Crystal & Symmetry & Case & measured & Functional & Remark & Computed energy band gap [eV] \\
\hline
Hf$_{2}$SnGeO$_{8}$ & Cmmm & - & - & HSE06@PBE & - & 3.8 \\
GeSiN2O & Cm & -0.5% biaxial strain in the (001) plane & - & DFT-LDA & - & 3.6 \\
TiWCu$_{2}$ & Pmm2 & - & - & DFT-LDA & - & 0.0 \\
BaCaTi2O6 & P4/mmm & P4/mmm order with 67% unlike pairs & - & GGA-PBE & - & 1.8 \\
trigonal WMo2ReS8 & P3m1 & +3% shear deformation between [1-100] and [11-20] & - & PBE+D3(BJ) & - & 0.0 \\
In$_{3}$GaSbAs$_{3}$ & Pm & biaxially strained by -2.25% in the (001) plane & - & HSE03 & doubtful: the step to a band edge, which was taken from another method's bands, may not hold here & 0.0 \\
MgZnO$_{2}$ & R3m & uniaxial [11-20] strain of +2.4% & MgZnO2 (alloy, P63mc): band gap = 4.5 eV (film) & GW (G0W0 from PBE) & - & 3.1 \\
NbWO$_{5}$ & I4mm & pressure: 8 GPa & - & GGA-PBEsol & - & 0.0 \\
PtCu$_{3}$Sn$_{4}$ & P2/m & biaxially strained by +2% in the (010) plane & - & vdW-DF-cx & - & 0.0 \\
indium monosulfide (InS) & - & atomically thin sheet & - & r²SCAN & - & 2.1 \\
Sc$_{3}$InN$_{4}$ & R-3m & - & - & r2SCAN+D3(BJ)-ATM & - & 1.0 \\
W2MoS9 & Cmmm & - & - & LAK & - & 0.0 \\